DFT results

Task: estimate the B3LYP result for a Zn substitutional on B in c-BN (12.5% Zn) (remark: doubtful).
Answer: total spin moment per cell 0.030 μ_B and max. atomic spin moment ms 0.006 μ_B

Task: estimate the rev-vdW-DF2 result for a neutral Nb vacancy in NbMoC2 (P-3m1) (36-atom cell, from the pure elements) (remark: doubtful: it includes the strain energy of another functional's geometry).
Answer: defect formation energy 4.66 eV

Q: What does DFT (PBEsol) give for orthorhombic Mg4ZnO5 (Immm)?
A: The lattice parameter along the a axis is 2.990 angstrom, the length of lattice vector b is 4.223 angstrom, the unit cell dimension c is 14.93 angstrom, the D_calc is 4.274 g/cm³, the mean nearest-neighbor separation is 2.104 angstrom and the smallest interatomic separation is 2.096 angstrom.

Q: What does DFT (PBE) give for a Mg_Bi center in a sheet of BiSbS3 (sublattice concentration 1/4) (remark: doubtful)?
A: The work function Φ is 5.91 eV.

Q: What does DFT (PBEsol) give for a film, in (100) orientation, of ZrO2 (zirconium oxide) (about 8 Å thick, with selenium in place of the outermost oxygen) (remark: doubtful: the cells may differ in a second way, such as a distortion that only some of them made, so their differences needn't come from the stated change)?
A: The ionisation energy is 6.44 eV.

Task: estimate the DFT (PBEsol) result for a neutral Cu vacancy in Cu2O (P42/nnm) (under +0.8% of biaxial strain in the (001) plane, 24-atom cell).
Answer: average outward movement of the atoms coordinating the defect site -0.147 angstrom and largest displacement magnitude among host-lattice atoms 0.148 angstrom

Q: What does DFT (PBEsol) give for rhombohedral Mg2Sn2As3(11-20) surface (R3m) (film 4.0 angstroms in thickness)?
A: The computed band gap is 0.00 eV.

Q: What does DFT (PBEsol) give for a N_O center (site 3 of 4) in monoclinic MgZn3O4 (Pm) (N doping level: 12.5%)?
A: The total spin moment per cell is 0.955 μ_B and the max. atomic spin moment ms is 0.351 μ_B.

Task: estimate the DFT-LDA result for an As_S center (next to 1 Ti and 2 Zr) in monoclinic ZrTiS2Se2 (Pm) (sublattice concentration 1/8) (remark: doubtful: it includes the strain energy of another functional's geometry).
Answer: substitution energy 2.30 eV

Task: estimate the DFT (PBE) result for a P_C center (7-fold site) in tongbaite (trichromium dicarbide) (P doping level: 12.5%).
Answer: lattice parameter along the a axis 5.679 angstrom, length of lattice vector b 2.778 angstrom, unit cell dimension c 11.61 angstrom, average distance from the impurity site to the 7 nearest atoms 2.277 angstrom and per-atom volume change ΔV/V0 4.573 %

Task: estimate the DFT (PBE) result for a neutral H interstitial in cubic SrTiO3 (Pm-3m) (40-atom cell).
Answer: total spin moment per cell 1 μ_B

Task: estimate the r2SCAN meta-GGA result for cubic In4As3Sb (P-43m).
Answer: G_VRH 25.76 GPa, Hill Young's modulus EH 66.48 GPa, elastic stiffness c11 75.76 GPa, elastic stiffness c12 41.41 GPa, elastic stiffness c44 33.80 GPa and VRH Poisson's ratio 0.290

Task: estimate the r2SCAN meta-GGA result for cubic LiPd2Sn (Fm-3m).
Answer: electronic density of states near the Fermi level (within about 0.4 eV) 0.384 states/eV per atom

Q: What does SCAN give for a neutral Cu interstitial in Mg4SeTe3 (Cm) (32-atom cell)?
A: The max. atomic spin moment ms is 0.156 μ_B.

Q: What does PET-OMat-S (machine-learned potential) give for orthorhombic PtCo2Si6(001) surface (Immm) (film 11.4 angstroms in thickness)?
A: The E_surf is 1.63 J/m².

Task: estimate the DFT (PBEsol) result for a F_O center in hexagonal TiO2 (titanium(IV) oxide) (P6_422) (F doping level: 16.7%).
Answer: computed largest Eg near the Fermi energy 3.391 eV and computed E_LUMO − E_HOMO 0.000 eV
Measurements on undoped TiO2 (anatase, I41/amd) find a band gap of 3.2 eV.

Q: What does DFT (PBE) give for Bi substituting for Se (next to 1 Sn and 2 Ti) in a sheet of TiSnSe4 (4.17% Bi) (remark: doubtful)?
A: The work function Φ is 5.29 eV.

Q: What does DFT-LDA give for the (11-20) surface of CuPt-ordered InAlP2 (R3m) (8.1 Å film)?
A: The computed band gap is 1.45 eV.
When Al0.5In0.5P (alloy, F-43m) is measured, the smallest direct gap is 2.61 eV (film, 6e+17 carriers per cm³, p-type cladding layer in laser structure, photoreflectance).

Task: estimate the optB88-vdW result for rhombohedral Sn2STe(11-20) surface (R-3m) (film 8.5 angstroms in thickness) (remark: doubtful: it includes the strain energy of another functional's geometry).
Answer: E_surf 0.36 J/m²

Task: estimate the DFT (PBEsol) result for tetragonal LiGe(110) surface (I4_1/a) (film 3.5 angstroms in thickness) (remark: doubtful: it includes the strain energy of another functional's geometry).
Answer: E_surf 0.69 J/m²

Task: estimate the DFT (PBEsol) result for monoclinic SiGe (C2/m).
Answer: cell volume per atom 21.3 A^3/atom

Task: estimate the r2SCAN meta-GGA result for rhombohedral ScGaZnO4(11-20) surface (R3m) (film 4.9 angstroms in thickness).
Answer: conduction band minimum below the vacuum level 2.94 eV

Task: estimate the DFT (PBE) result for WC-type molybdenum monocarbide(11-20) surface (film 5.8 angstroms in thickness).
Answer: mean nearest-neighbor separation 2.091 angstrom, film thickness (nucleus to nucleus) 4.155 angstrom and smallest interatomic separation 2.028 angstrom

Q: What does r2SCAN meta-GGA give for the (110) surface of Mo6C5 (C2/m) (4.4 Å film)?
A: The mean nearest-neighbor separation is 2.018 angstrom, the film thickness (nucleus to nucleus) is 3.142 angstrom and the smallest interatomic separation is 1.969 angstrom.

Q: What does DFT (PBEsol) give for orthorhombic WMnCo2P2 (Pmn2_1)?
A: The ΔEf is -0.61 eV atom⁻¹.

Task: estimate the AM05 result for a neutral P vacancy (site 3 of 4) in B2Al3P4As (R3m) (40-atom cell, from the pure elements) (remark: doubtful: it includes the strain energy of another functional's geometry).
Answer: defect formation energy 3.27 eV

Task: estimate the DFT (PBEsol) result for a neutral O vacancy (next to 1 Al and 2 Sc) in ScAl3O6 (Cm) (30-atom cell, from the pure elements).
Answer: defect formation energy 6.51 eV

Task: estimate the DFT-LDA result for a neutral V_Ta center (12-fold site) in tetragonal Ta3B2 (P4/mbm) (B-rich case, periodic cell with 30 atoms) (remark: doubtful: it includes the strain energy of another functional's geometry).
Answer: defect formation energy 2.78 eV

Q: What does DFT (PBE) give for Cu substituting for Mn in beta-Mn2V2O7 (C2/m) (1 in 6)?
A: The lattice parameter along the a axis is 6.623 angstrom, the length of lattice vector b is 8.574 angstrom, the unit cell dimension c is 5.065 angstrom, the average distance from the impurity site to the 6 nearest atoms is 2.283 angstrom and the per-atom volume change ΔV/V0 is 0.005 %.

Q: What does DFT (PBEsol) give for orthorhombic Li6Cl4IBr (Cmmm)?
A: The cell volume per atom is 18.8 A^3/atom.

Q: What does revTPSS give for a neutral Al_Pt center in cubic PtInAl (F-43m) (24-atom supercell)?
A: The electronic density of states near the Fermi level (within about 0.4 eV) is 0.366 states/eV per atom.

Q: What does r2SCAN meta-GGA give for a film, in (001) orientation, of Ag (metallic silver) (about 12 Å thick, with platinum in place of the outermost silver)?
A: The work function Φ is 5.83 eV.